compound, symmetry, system, theory, remark, result, experimental value
InAlScYN₄, P2/m, "neutral Y on the Sc site (Y_Sc), 32-atom supercell", DD-RSH-CAM, -, calculated widest band gap in the vicinity of the Fermi level 2.741 eV; calculated energy gap between occupied and unoccupied states 2.741 eV, -
Ni₂LaO₄, C2/c, -, r2SCAN50, doubtful, calculated widest band gap in the vicinity of the Fermi level 4.685 eV, -
TeO3, R-3c, -, mBEEF, -, calculated widest band gap in the vicinity of the Fermi level 1.768 eV; calculated energy gap between occupied and unoccupied states 1.768 eV, "optical gap = 3.1 eV (at an unstated temperature, by diffuse reflectance)"
herzenbergite (SnS), -, -, WC, -, calculated widest band gap in the vicinity of the Fermi level 0.936 eV; calculated energy gap between occupied and unoccupied states 0.936 eV, band gap = 1.08 eV (orthorhombic)
minium (Pb₃O₄), -, "Mn on the Pb site (Mn_Pb) (3-fold site), 1-in-12 replacement", HSE, "doubtful: the moment doesn't fit the electron count, so bands are partly filled on this k-mesh", calculated widest band gap in the vicinity of the Fermi level 1.766 eV; calculated energy gap between occupied and unoccupied states 0.000 eV; M_tot per cell 3.999 μ_B; largest local spin magnetic moment μ_spin 3.669 μ_B, "undoped Pb3O4 (red lead, P42/mbc): band gap = 2.25 eV"
Zr₂PbBaO₆, Cm, "neutral Cu interstitial defect (Cuᵢ), 30-atom supercell", HSE, -, calculated widest band gap in the vicinity of the Fermi level 2.486 eV; calculated energy gap between occupied and unoccupied states 0.000 eV, -
SiO2, P6322, "Zn substituting for Si, 1 in 12", r2SCAN+D3(BJ)-ATM, -, calculated widest band gap in the vicinity of the Fermi level 5.437 eV; calculated energy gap between occupied and unoccupied states 0.291 eV, "undoped SiO2 (amorphous, fused silica): band gap = 8.9 eV"
V₂Ag₂MgBaO₈, P3̄, "Nb on the vanadium site (Nb_V), 1-in-6 replacement", r2SCAN+rVV10, -, calculated widest band gap in the vicinity of the Fermi level 3.161 eV; calculated energy gap between occupied and unoccupied states 3.161 eV, -
MoV₂HfO₆, R3, "Ta on the vanadium site (Ta_V) (site 1 of 2), 1-in-8 replacement", LC-ωPBE, doubtful, calculated widest band gap in the vicinity of the Fermi level 6.184 eV; calculated energy gap between occupied and unoccupied states 6.184 eV; M_tot per cell 8 μ_B; largest local spin magnetic moment μ_spin 2.574 μ_B, -
Cd₄SSe₃, Amm2, "neutral native Se interstitial (Seᵢ), 32-atom supercell", r²SCAN, -, calculated widest band gap in the vicinity of the Fermi level 0.944 eV; calculated energy gap between occupied and unoccupied states 0.944 eV, -
NiIrRa₂O₆, Fm3̄m, -, r2SCAN+rVV10, -, calculated widest band gap in the vicinity of the Fermi level 0.450 eV; calculated energy gap between occupied and unoccupied states 0.450 eV, -
MoCa₂N₃, P1̄, "C on the N site (C_N) (site 2 of 3), 1-in-18 replacement", GGA-PBEsol, -, calculated widest band gap in the vicinity of the Fermi level 0.536 eV; calculated energy gap between occupied and unoccupied states 0.116 eV, -